Formula  Symmetry  Case  Functional  Remark  Result  expt.
Ni2La2I  P-6m2  ε_biax = -0.75% in the (11-20) plane  SCAN  -  N(E) within ~0.2 eV of EF 0.921 states/eV per atom  -
Hf3NbS8  Pm-3m  at 4.5 GPa  DFT (PBE)  doubtful: the average over energy may be far from the value at the Fermi level itself, and can even change the other way  N(E) within ~0.4 eV of EF 0.462 states/eV per atom  -
Cu3Ba2LuO6  P4/mmm  ε_biax = -2.4% in the (001) plane  r²SCAN+SOC  doubtful: the average over energy may be far from the value at the Fermi level itself, and can even change the other way  N(E) within ~0.4 eV of EF 0.225 states/eV per atom  -
KLiCoF4  P63  -  PBE+U  -  magnetic moment per atom 0.43 μB per atom  -
Cu2Mg2SiGeO8  Imm2  -  DFT (PBEsol)  -  d_max from Si to its first coordination shell 1.679 Å  -
Cd  Fm-3m  -  DFT (r2SCAN)  -  V/N 21.6 Å³/atom  Cd (P63/mmc): volume 21.59 Å³/atom (diffraction)
ordered W0.5Mo0.5S2  -  2D slab, uniaxial ΔL/L0 = +1% along the in-plane direction orthogonal to a shortest lattice vector  DFT (PBE)  -  conduction-band effective mass 0.38 m_e  -
Sr2TiSnO6  P4/mmm  -  DFT (PBEsol)  -  E_f -2.79 eV/atom  -
TiWTaC3  C2/m  -  PET-OMat-S (machine-learned potential)  -  K0 302 GPa  -
Li2Sb  P4/nmm  -  PET-OMat-S (machine-learned potential)  -  V/N 20.1 Å³/atom  Li2Sb (P-62c): volume 19.83 Å³/atom (diffraction)
SnHf3O8  Pm-3m  -  PBE+U  -  conduction-band effective mass 0.28 m_e  -
Co2LiNaO4  Pmm2  -1.6% strain applied along the [001] axis  DFT (PBEsol)  doubtful  N(E) within ~0.2 eV of EF 0.405 states/eV per atom  -